DFT results

[DFT (r2SCAN)] (1 0 0) antiperovskite Fe₃SnC surface, outermost layer FeSn, subsurface Fe₂C: work function Φ = 4.3 eV
[DFT (r2SCAN)] (1 0 0) La₃InB surface in Pm3̄m, outermost layer La₂B, subsurface LaIn: work function Φ = 2.8 eV
[DFT (r2SCAN)] (1 1 1) MgTiZn₂ surface in P4/mmm, outermost layer MgTiZn₂, subsurface MgTiZn₂: work function Φ = 3.9 eV
[DFT (r2SCAN)] BaSrRu2Ge2 in P4mm, (001) surface, ending in Ba over Ge: work function Φ = 2.1 eV
[DFT (r2SCAN)] (1 0 1) SrRu₂P₂ surface in I4/mmm, outermost layer P, subsurface Ru: work function Φ = 4.4 eV
[DFT (r2SCAN)] (1 1 1) RuRhZnSn surface in F4̄3m, outermost layer half a layer of Rh, subsurface Zn: work function Φ = 4.6 eV
[DFT (r2SCAN)] (1 0 0) Sc₂Rh₄InAl surface in P4/mmm, outermost layer ScRh₂Al, subsurface ScRh₂In: work function Φ = 4.3 eV
[DFT (r2SCAN)] Sc4IrCu2Al in R-3m, (0001) surface, ending in Sc over Ir: work function Φ = 2.9 eV
[DFT (r2SCAN)] (1 0 1) YNiBC surface in P4/nmm, outermost layer Y, subsurface Ni: work function Φ = 2.7 eV
[DFT (r2SCAN)] (1 0 3) V₃Mn₂Ru surface in P4/mmm, outermost layer V₃Mn₂Ru, subsurface V₃Mn₂Ru: work function Φ = 4.5 eV
[DFT (r2SCAN)] ZrPtGa in P-62c, (10-10) surface, ending in half a plane of Ga over 2 Pt: work function Φ = 4.5 eV
[DFT (r2SCAN)] Zr8C2N3 in C2/m, (310) surface, ending in Zr over half a plane of Zr and N: work function Φ = 3.3 eV
[DFT (r2SCAN)] Sc3ZrAl8 in R3m, (10-11) surface, ending in Al over Sc, 3 Al and Zr: work function Φ = 4.0 eV
[DFT (r2SCAN)] GdMn4Al8 in I4/mmm, (110) surface, ending in 2 Al over 2 Al and GdMn2: work function Φ = 4.4 eV
[DFT (r2SCAN)] (1 0 1) ZnFeSnO₄ surface in Imma, outermost layer Fe, subsurface Zn: work function Φ = 3.8 eV
[DFT (r2SCAN)] (1 0 0) Y₃RuPd₂ surface in P4/mmm, outermost layer half a layer of Y, subsurface RuPd₂: work function Φ = 3.2 eV
[DFT (r2SCAN)] (0001) Zr₅AgSn₃ surface in P6₃/mcm, outermost layer Zr (out of Zr₂Ag), subsurface Zr₃Sn₃: work function Φ = 3.4 eV
[DFT (r2SCAN)] (0001) Hf₄TaC₅ surface in R3̄m, outermost layer half a layer of Ta, subsurface C: work function Φ = 3.6 eV
[r2SCAN+rVV10] Cu2MgSnTe4 in I-4, (103) surface, ending in Cu over Te and Mg: work function Φ = 5.2 eV
[DFT (r2SCAN)] (0 0 1) double perovskite La₂MgRhO₆ surface, outermost layer La₂O₂, subsurface 2 O: work function Φ = 2.9 eV
[DFT (r2SCAN)] Pt4Si in P4/nmm, (001) surface, ending in 2 Pt over 2 Pt and Si: work function Φ = 5.8 eV
[r2SCAN+rVV10] (0 1 0) La₆As₅Te surface in C2/m, outermost layer La₂AsTe, subsurface 2 As: work function Φ = 3.0 eV
[DFT (r2SCAN)] (1 1 1) Heusler Co₂FeGa surface, outermost layer Co, subsurface Fe: work function Φ = 4.0 eV
[DFT (r2SCAN)] (1 1 0) Sc₈As₄S₃ surface in C2/m, outermost layer Sc (out of 4 Sc), subsurface As₂S: work function Φ = 2.5 eV
[DFT (r2SCAN)] (0001) TiVInC surface in P3̄m1, outermost layer In, subsurface V: work function Φ = 4.2 eV
[DFT (r2SCAN)] (1 3 0) Cu₃Sn surface in Cmcm, outermost layer half a layer of Sn, subsurface 2 Cu, Cu, Cu and 2 Cu: work function Φ = 4.4 eV
[DFT (r2SCAN)] (0 0 1) LaPt₃Ga₄ surface in P4/mmm, outermost layer La, subsurface Pt: work function Φ = 2.2 eV
[DFT (r2SCAN)] (1 0 3) La₃Ni₂P₂N₃ surface in I4/mmm, outermost layer La, subsurface La and Ni: work function Φ = 3.1 eV
[DFT (r2SCAN)] (0001) Nb₂NiAl₃ surface in P6₃/mmc, outermost layer 3 Al, subsurface Nb: work function Φ = 4.5 eV
[DFT (r2SCAN)] (1 0 0) L12 scandium trialuminide surface, outermost layer 2 Al, subsurface ScAl: work function Φ = 4.4 eV
[r2SCAN+U] delafossite CoPdO2 in R-3m, (0001) surface, ending in O over Co: work function Φ = 8.4 eV [observed: work function 7.8 eV (single crystal, (0001) face, scanning tunnelling microscopy)]
[DFT (r2SCAN)] (1 1 1) B2 ZrRu surface, outermost layer Zr, subsurface Ru: work function Φ = 3.0 eV